- Y<sub>3</sub>InN<sub>4</sub> (#221): SevenNet-0 (machine-learned potential) volume 14.4 A^3/atom
- AuCu (#187): MACE-MPA-0 (machine-learned potential) volume 15.4 A^3/atom; vs observed: AuCu (P4/mmm): volume 14.39 Å³/atom (diffraction)
- Li<sub>2</sub>AsPSe<sub>4</sub> (#1): PET-MAD-S 1.6 (machine-learned potential) volume 22.3 A^3/atom
- Ga<sub>4</sub>Al<sub>3</sub>Zn (#8): DFT (PBE) volume 19.6 A^3/atom
- rhombohedral Bi (R-3m): PET-OMAD-S (machine-learned potential) volume 34.4 A^3/atom; vs observed: volume 34.99 Å³/atom (4 K, diffraction)
- BAs (#194): rev-vdW-DF2 volume 18.2 A^3/atom; vs observed: BAs (F-43m): volume 13.63 Å³/atom (diffraction)
- Mg<sub>3</sub>P<sub>2</sub> (#164): PET-OMAD-S (machine-learned potential) volume 19.2 A^3/atom; vs observed: Mg3P2 (Pn-3m): volume 20.75 Å³/atom (diffraction)
- RbTlGa<sub>2</sub>Se<sub>2</sub>Te<sub>2</sub> (#22): MACE-MPA-0 (machine-learned potential) volume 32.2 A^3/atom
- GaAlSb2 (P-4m2): PET-MAD-S 1.6 (machine-learned potential) volume 29.2 A^3/atom
- ZnCd<sub>3</sub>Te<sub>4</sub> (#215): PBEsol+D3(BJ) volume 31.8 A^3/atom
- TaVS<sub>5</sub> (#25): PBE+D3(BJ) volume 23.9 A^3/atom
- Ru2GaP (P21): PET-MAD-S 1.6+D3(BJ) (machine-learned potential) volume 13.6 A^3/atom
- InGa3Sb4 (Pmm2): MACE-MPA-0 (machine-learned potential) volume 31.3 A^3/atom
- vacancy-ordered double perovskite Cs<sub>2</sub>WCl<sub>6</sub>: DFT (PBE) volume 32.6 A^3/atom; vs observed: volume 29.87 Å³/atom (293 K, diffraction)
- Ca<sub>4</sub>SiI<sub>2</sub>Br<sub>2</sub> (#111): DFT (LDA) volume 36.0 A^3/atom
- NbSiC<sub>2</sub> (#115): PET-OMat-S (machine-learned potential) volume 12.5 A^3/atom